{"formula": "Al2In2PAs3", "sg": "Amm2, No. 38", "xc": "PBEsol", "calculated density [g/cm³]": 4.533, "⟨dNN⟩ [angstrom]": 2.472, "unit-cell edge length a [angstrom]": 4.126, "lattice parameter b [angstrom]": 8.225, "c [angstrom]": 11.64, "In–neighbour distance averaged over the 4 closest atoms [angstrom]": 2.595}
{"formula": "Si3SnGe2", "sg": "Cm", "xc": "PBEsol", "calculated density [g/cm³]": 4.164, "⟨dNN⟩ [angstrom]": 2.420, "unit-cell edge length a [angstrom]": 13.37, "lattice parameter b [angstrom]": 4.027, "c [angstrom]": 11.41, "β (conventional cell) [°]": 115.3}
{"formula": "Pb2Si4C3Ge3", "sg": "Cm, No. 8", "xc": "PBEsol", "calculated density [g/cm³]": 6.490, "⟨dNN⟩ [angstrom]": 2.131, "unit-cell edge length a [angstrom]": 16.50, "lattice parameter b [angstrom]": 3.164, "c [angstrom]": 8.572, "β (conventional cell) [°]": 116.8}
{"formula": "MgZnSnGeN4", "sg": "P1", "xc": "PBE", "calculated density [g/cm³]": 5.382, "⟨dNN⟩ [angstrom]": 1.976, "unit-cell edge length a [angstrom]": 5.394, "lattice parameter b [angstrom]": 5.716, "c [angstrom]": 6.746, "Zn–neighbour distance averaged over the 4 closest atoms [angstrom]": 2.085}
{"formula": "magnesium hafnate (MgHfO3)", "sg": "R3c, No. 161", "xc": "PBE", "calculated density [g/cm³]": 7.196, "unit-cell edge length a [angstrom]": 5.294, "c [angstrom]": 14.30, "Mg–neighbour distance averaged over the 3 closest atoms [angstrom]": 2.065}
{"formula": "AlGaInScO6", "sg": "R3, No. 146", "xc": "PBEsol", "calculated density [g/cm³]": 5.520, "⟨dNN⟩ [angstrom]": 1.965, "unit-cell edge length a [angstrom]": 5.169, "c [angstrom]": 13.75, "In–neighbour distance averaged over the 6 closest atoms [angstrom]": 2.186, "Ga–neighbour distance averaged over the 6 closest atoms [angstrom]": 2.039}
{"formula": "Ta2LiKO6", "sg": "R3, No. 146", "xc": "PBE", "calculated density [g/cm³]": 6.486, "⟨dNN⟩ [angstrom]": 2.024, "unit-cell edge length a [angstrom]": 5.632, "c [angstrom]": 14.09, "Ta–neighbour distance averaged over the 3 closest atoms [angstrom]": 1.927}
{"formula": "Na3LiBrCl3", "sg": "R3m", "xc": "PBE", "calculated density [g/cm³]": 1.870, "⟨dNN⟩ [angstrom]": 2.551, "unit-cell edge length a [angstrom]": 8.649, "c [angstrom]": 10.78, "Br–neighbour distance averaged over the 4 closest atoms [angstrom]": 2.762, "Cl–neighbour distance averaged over the 4 closest atoms [angstrom]": 2.639}
{"formula": "SnGeBi3SbTe8", "sg": "Cm, No. 8", "xc": "PBE+D3(BJ)", "calculated density [g/cm³]": 7.247, "⟨dNN⟩ [angstrom]": 3.012, "unit-cell edge length a [angstrom]": 27.58, "lattice parameter b [angstrom]": 4.343, "c [angstrom]": 7.534, "β (conventional cell) [°]": 95.33}
{"formula": "NiCo3SiGe", "sg": "Pm, No. 6", "xc": "r2SCAN", "calculated density [g/cm³]": 8.497, "⟨dNN⟩ [angstrom]": 2.326, "unit-cell edge length a [angstrom]": 4.938, "lattice parameter b [angstrom]": 3.748, "c [angstrom]": 7.102, "β (conventional cell) [°]": 91.11}
{"formula": "Al2InScO6", "sg": "R3, No. 146", "xc": "PBE", "calculated density [g/cm³]": 4.849, "⟨dNN⟩ [angstrom]": 1.983, "unit-cell edge length a [angstrom]": 5.170, "c [angstrom]": 13.74, "Sc–neighbour distance averaged over the 6 closest atoms [angstrom]": 2.121, "In–neighbour distance averaged over the 6 closest atoms [angstrom]": 2.203}
{"formula": "NiCo5Pt8Fe2", "sg": "I-42m, No. 121", "xc": "PBE", "calculated density [g/cm³]": 15.47, "⟨dNN⟩ [angstrom]": 2.608, "unit-cell edge length a [angstrom]": 5.364, "c [angstrom]": 15.11, "Ni–neighbour distance averaged over the 12 closest atoms [angstrom]": 2.624, "Co–neighbour distance averaged over the 12 closest atoms [angstrom]": 2.667}
{"formula": "Ag3LiH4F8", "sg": "R-3m, No. 166", "xc": "PBEsol", "calculated density [g/cm³]": 4.085, "⟨dNN⟩ [angstrom]": 1.431, "unit-cell edge length a [angstrom]": 7.090, "c [angstrom]": 13.63, "Ag–neighbour distance averaged over the 6 closest atoms [angstrom]": 2.434, "Li–neighbour distance averaged over the 6 closest atoms [angstrom]": 2.118}
{"formula": "Ga3BAs4", "sg": "P-43m, No. 215", "xc": "PBE", "calculated density [g/cm³]": 5.139, "⟨dNN⟩ [angstrom]": 2.285, "unit-cell edge length a [angstrom]": 5.517, "B–neighbour distance averaged over the 4 closest atoms [angstrom]": 2.176, "Ga–neighbour distance averaged over the 4 closest atoms [angstrom]": 2.468}
{"formula": "WTi3Se5TeS2", "sg": "P3m1", "xc": "rVV10", "calculated density [g/cm³]": 5.652, "⟨dNN⟩ [angstrom]": 2.563, "unit-cell edge length a [angstrom]": 3.465, "c [angstrom]": 25.83, "Te–neighbour distance averaged over the 3 closest atoms [angstrom]": 2.834, "S–neighbour distance averaged over the 3 closest atoms [angstrom]": 2.448}
{"formula": "ordered Mg0.5Zn0.5O", "sg": "P4/mmm, No. 123", "xc": "r2SCAN", "calculated density [g/cm³]": 5.305, "⟨dNN⟩ [angstrom]": 2.117, "Zn–neighbour distance averaged over the 6 closest atoms [angstrom]": 2.120, "Mg–neighbour distance averaged over the 6 closest atoms [angstrom]": 2.120}
{"formula": "Ag3PS3", "sg": "R3c", "xc": "PBEsol", "calculated density [g/cm³]": 5.343, "⟨dNN⟩ [angstrom]": 2.264, "unit-cell edge length a [angstrom]": 10.38, "c [angstrom]": 9.010, "P–neighbour distance averaged over the 3 closest atoms [angstrom]": 2.155}
{"formula": "ordered Al0.25In0.75P", "sg": "P-43m, No. 215", "xc": "PBEsol", "calculated density [g/cm³]": 4.279, "⟨dNN⟩ [angstrom]": 2.445, "unit-cell edge length a [angstrom]": 5.771, "In–neighbour distance averaged over the 4 closest atoms [angstrom]": 2.538, "Al–neighbour distance averaged over the 4 closest atoms [angstrom]": 2.389}
{"formula": "GaAl3TeSe3", "sg": "Cm, No. 8", "xc": "PBE+D3(BJ)", "calculated density [g/cm³]": 4.118, "⟨dNN⟩ [angstrom]": 2.486, "unit-cell edge length a [angstrom]": 16.53, "lattice parameter b [angstrom]": 3.830, "c [angstrom]": 6.612, "β (conventional cell) [°]": 97.12}
{"formula": "ZnHgSeSO8", "sg": "Pm, No. 6", "xc": "PBEsol", "calculated density [g/cm³]": 5.588, "⟨dNN⟩ [angstrom]": 1.672, "unit-cell edge length a [angstrom]": 4.857, "lattice parameter b [angstrom]": 6.360, "c [angstrom]": 4.883, "β (conventional cell) [°]": 95.89}
{"formula": "InAl2Sc3N6", "sg": "Cm, No. 8", "xc": "r2SCAN", "calculated density [g/cm³]": 5.022, "⟨dNN⟩ [angstrom]": 2.140, "unit-cell edge length a [angstrom]": 16.18, "lattice parameter b [angstrom]": 3.109, "c [angstrom]": 5.395, "β (conventional cell) [°]": 109.1}
{"formula": "Sn2GeSiN4", "sg": "Pma2, No. 28", "xc": "PBE", "calculated density [g/cm³]": 6.000, "⟨dNN⟩ [angstrom]": 1.919, "unit-cell edge length a [angstrom]": 5.612, "lattice parameter b [angstrom]": 7.686, "c [angstrom]": 5.058, "Sn–neighbour distance averaged over the 4 closest atoms [angstrom]": 2.470}
{"formula": "YIn2Cu3O6", "sg": "C2/m", "xc": "PBEsol", "calculated density [g/cm³]": 5.905, "⟨dNN⟩ [angstrom]": 1.917, "unit-cell edge length a [angstrom]": 5.852, "lattice parameter b [angstrom]": 10.13, "c [angstrom]": 6.064, "β (conventional cell) [°]": 108.8}
{"formula": "AlTi5", "sg": "P-62m, No. 189", "xc": "PBE", "calculated density [g/cm³]": 4.350, "⟨dNN⟩ [angstrom]": 2.833, "unit-cell edge length a [angstrom]": 5.028, "c [angstrom]": 4.643, "Ti–neighbour distance averaged over the 12 closest atoms [angstrom]": 2.887, "Al–neighbour distance averaged over the 12 closest atoms [angstrom]": 2.866}
{"formula": "Ti3F6Br5Cl", "sg": "C2", "xc": "PBE+D3(BJ)", "calculated density [g/cm³]": 3.141, "⟨dNN⟩ [angstrom]": 2.120, "unit-cell edge length a [angstrom]": 8.727, "lattice parameter b [angstrom]": 16.02, "c [angstrom]": 5.521, "β (conventional cell) [°]": 108.4}
{"formula": "rock-salt HfN", "sg": "Fm-3m", "xc": "r2SCAN", "calculated density [g/cm³]": 13.93, "Hf–neighbour distance averaged over the 6 closest atoms [angstrom]": 2.256, "expt.": "density 13.8 g/cm³ (cubic, 298 K)"}
{"formula": "seifertite (silicon dioxide)", "sg": "Pbcn, No. 60", "xc": "PBEsol", "calculated density [g/cm³]": 4.306, "⟨dNN⟩ [angstrom]": 1.771, "unit-cell edge length a [angstrom]": 4.084, "lattice parameter b [angstrom]": 5.044, "c [angstrom]": 4.501, "Si–neighbour distance averaged over the 6 closest atoms [angstrom]": 1.788, "expt.": "density 4.3 g/cm³ (seifertite), a = 4.099, b = 5.018, c = 4.547 Å (powder, on the paper's own axes)"}
{"formula": "Si2AsP3O14", "sg": "P1", "xc": "PBEsol", "calculated density [g/cm³]": 3.793, "⟨dNN⟩ [angstrom]": 1.581, "unit-cell edge length a [angstrom]": 4.378, "lattice parameter b [angstrom]": 6.373, "c [angstrom]": 7.246, "P–neighbour distance averaged over the 4 closest atoms [angstrom]": 1.539}
{"formula": "SnSi4Ge3C2", "sg": "Imm2", "xc": "PBE", "calculated density [g/cm³]": 4.416, "⟨dNN⟩ [angstrom]": 2.109, "unit-cell edge length a [angstrom]": 3.552, "lattice parameter b [angstrom]": 18.68, "c [angstrom]": 5.361, "Ge–neighbour distance averaged over the 4 closest atoms [angstrom]": 2.430}
{"formula": "Al2Ga4P5N", "sg": "C2, No. 5", "xc": "r2SCAN", "calculated density [g/cm³]": 3.772, "⟨dNN⟩ [angstrom]": 2.196, "unit-cell edge length a [angstrom]": 5.301, "lattice parameter b [angstrom]": 15.73, "c [angstrom]": 5.297, "β (conventional cell) [°]": 90.08}
{"formula": "TaVCa2O6", "sg": "P4/mmm, No. 123", "xc": "PBE", "calculated density [g/cm³]": 5.514, "⟨dNN⟩ [angstrom]": 2.133, "unit-cell edge length a [angstrom]": 5.582, "c [angstrom]": 3.944, "Ca–neighbour distance averaged over the 12 closest atoms [angstrom]": 2.790}
{"formula": "molybdic oxide (MoO3)", "sg": "Ama2, No. 40", "xc": "PBE+D3(BJ)", "calculated density [g/cm³]": 3.847, "⟨dNN⟩ [angstrom]": 1.754, "lattice parameter b [angstrom]": 9.335, "Mo–neighbour distance averaged over the 4 closest atoms [angstrom]": 1.800, "expt.": "MoO3 (rhombic, Pnma): density 4.7 g/cm³"}